{"formula": "BSiW2", "sg": "#187", "case": "with the lattice vectors of W2CSi", "xc": "LDA", "density of electronic states g(E) within roughly 0.2 eV on either side of the Fermi level [states/eV per atom]": 0.683, "⟨v_F⟩ [10⁵ m/s]": 3.649}
{"formula": "Ag2AuIn", "sg": "#164", "xc": "r²SCAN", "density of electronic states g(E) within roughly 0.2 eV on either side of the Fermi level [states/eV per atom]": 0.281, "⟨v_F⟩ [10⁵ m/s]": 11.08, "VRH shear modulus G [GPa]": 14.53, "modulus of elasticity (Hill average) [GPa]": 41.36, "second-order elastic constant C11 [GPa]": 97.29, "second-order elastic constant C12 [GPa]": 81.90}
{"formula": "rutile-type IrO2", "case": "-2.4% (001) biaxial strain", "xc": "LDA", "density of electronic states g(E) within roughly 0.2 eV on either side of the Fermi level [states/eV per atom]": 0.450}
{"formula": "BiSc", "sg": "#225", "case": "with the lattice vectors of ScSb", "xc": "PBE", "density of electronic states g(E) within roughly 0.2 eV on either side of the Fermi level [states/eV per atom]": 0.193, "⟨v_F⟩ [10⁵ m/s]": 6.598, "VRH shear modulus G [GPa]": 36.38, "modulus of elasticity (Hill average) [GPa]": 94.72, "second-order elastic constant C11 [GPa]": 184.3, "second-order elastic constant C12 [GPa]": 27.22}
{"formula": "NWZr", "sg": "#156", "case": "with the lattice vectors of TiWN", "xc": "PBE", "density of electronic states g(E) within roughly 0.2 eV on either side of the Fermi level [states/eV per atom]": 0.307, "⟨v_F⟩ [10⁵ m/s]": 6.755}
{"formula": "NbTaC2", "sg": "R-3m", "case": "on the lattice of ZrTaC2", "xc": "LAK", "density of electronic states g(E) within roughly 0.2 eV on either side of the Fermi level [states/eV per atom]": 0.345, "⟨v_F⟩ [10⁵ m/s]": 7.453}
{"formula": "Ti2TaRu3", "sg": "P4/mmm", "xc": "vdW-DF-cx", "remark": "doubtful", "density of electronic states g(E) within roughly 0.2 eV on either side of the Fermi level [states/eV per atom]": 0.533}
{"formula": "AgNiRu2", "sg": "#123", "xc": "PBEsol", "density of electronic states g(E) within roughly 0.2 eV on either side of the Fermi level [states/eV per atom]": 1.292, "⟨v_F⟩ [10⁵ m/s]": 3.171, "VRH shear modulus G [GPa]": 86.78, "modulus of elasticity (Hill average) [GPa]": 232.5, "second-order elastic constant C11 [GPa]": 346.9, "second-order elastic constant C12 [GPa]": 214.4}
{"formula": "B32 GaLi", "xc": "LDA (VWN)", "remark": "doubtful", "density of electronic states g(E) within roughly 0.2 eV on either side of the Fermi level [states/eV per atom]": 0.128}
{"formula": "MoN2Zr", "sg": "#129", "xc": "PBEsol", "density of electronic states g(E) within roughly 0.2 eV on either side of the Fermi level [states/eV per atom]": 0.627}
{"formula": "AuAg2Pd", "sg": "P-6m2", "case": "on the lattice of AuAg2In", "xc": "AM05", "remark": "doubtful", "density of electronic states g(E) within roughly 0.2 eV on either side of the Fermi level [states/eV per atom]": 0.372, "⟨v_F⟩ [10⁵ m/s]": 8.901}
{"formula": "Ge2LuNi2", "sg": "#139", "xc": "LDA", "density of electronic states g(E) within roughly 0.2 eV on either side of the Fermi level [states/eV per atom]": 0.636}
{"formula": "rock salt CZr", "case": "pressure: 4 GPa", "xc": "r²SCAN", "density of electronic states g(E) within roughly 0.2 eV on either side of the Fermi level [states/eV per atom]": 0.134, "Drude plasma energy ħω_p averaged over directions [eV]": 3.215, "product of resistivity and electron mean free path, averaged over directions [10⁻¹⁶ Ω m²]": 32.96}
{"formula": "GeSiV", "sg": "#107", "case": "with the lattice vectors of WGeSi", "xc": "r²SCAN", "density of electronic states g(E) within roughly 0.2 eV on either side of the Fermi level [states/eV per atom]": 0.420, "⟨v_F⟩ [10⁵ m/s]": 5.141}
{"formula": "fcc Ir", "sg": "#225", "case": "+1.5% (001) biaxial strain", "xc": "LDA", "density of electronic states g(E) within roughly 0.2 eV on either side of the Fermi level [states/eV per atom]": 0.922, "⟨v_F⟩ [10⁵ m/s]": 7.824, "Drude plasma energy ħω_p averaged over directions [eV]": 10.65, "ab-plane unscreened plasma frequency [eV]": 10.71, "intraband plasma energy for polarisation parallel to the c axis [eV]": 10.55, "product of resistivity and electron mean free path, averaged over directions [10⁻¹⁶ Ω m²]": 3.673, "experiment": "Ir (Fm-3m): product of resistivity and mean free path 3.8 10⁻¹⁶ Ω m² (film, 295 K, by Fuchs' model, Fuchs-Sondheimer fit of resistivity against thickness)"}
{"formula": "Ag3Cu3Sn2", "sg": "#187", "xc": "r²SCAN", "density of electronic states g(E) within roughly 0.2 eV on either side of the Fermi level [states/eV per atom]": 0.253, "VRH shear modulus G [GPa]": 32.83, "modulus of elasticity (Hill average) [GPa]": 88.96, "second-order elastic constant C11 [GPa]": 134.1, "second-order elastic constant C12 [GPa]": 82.67, "second-order elastic constant C13 [GPa]": 83.00}